Calculated properties

Formula  Space group  System  experimental value  Method  Remark  Result
Ag₅Al₃  R3m, #160  Ga_Al center (site 1 of 3), 1 in every 12 substituted  -  r2SCAN+rVV10  -  density of states within about 0.4 eV of the Fermi level 0.259 states/eV per atom
CaBi  P4/mmm  (110) surface, 7.9 Å film  -  WC  doubtful: it includes the strain energy of another functional's geometry  surface energy 0.55 J/m²
PdCu₃  P6₃/mmc, #194  Nᵢ (q = 0) center, 24-atom host supercell  -  r²SCAN  -  largest shift of a host atom 0.116 Å
ordered InTe₀.₅Se₀.₅  R3̄m, #166  -  -  PET-MAD-S 1.6 (machine-learned potential)  -  formation energy -0.47 eV per atom
GaAlNP (1 1 0) surface  Pmc2₁, #26  15.2 Å slab  -  LDA  -  electron affinity 4.44 eV
ordered InSe₀.₇₅S₀.₂₅  P1, #1  -  -  SevenNet-0+D3(BJ) (machine-learned potential)  doubtful: it relaxed to a cell whose proportions differ from the given one's by over 8%  formation energy -0.53 eV per atom
NiTi  Pnma  -  NiTi (P21/m): volume = 13.69 Å³/atom (diffraction)  MEAM (force field)  -  volume 13.2 Å³ per atom
HgZnC4N4Se4  I-4  B substituting for C, 1 in 8  -  r²SCAN  -  substitution energy 0.70 eV
Ag₂ZnSiO₄  Pc, #7  -  -  DD-PBE0  -  calculated widest gap near the Fermi level 2.567 eV; calculated gap between filled and empty levels 2.567 eV
ordered inverse spinel zinc orthotitanate  -  Hf_Ti center, 1 in every 4 substituted  undoped Zn2TiO4 (cubic inverse spinel, Fd-3m): optical gap = 3.56 eV (direct Tauc plot, phase assigned within multiphase powder, diffuse reflectance Tauc plot)  r²SCAN  -  calculated widest gap near the Fermi level 2.893 eV; calculated gap between filled and empty levels 2.893 eV
tolbachite (CuCl2)  C2/m  sheet, 1 layer  -  r2SCAN+D3(BJ)  -  electron affinity 6.29 eV
Rb₂ZnAsH (1 0 0) surface  P2₁/m, #11  13.4 Å slab  -  r²SCAN  -  ionization energy 2.33 eV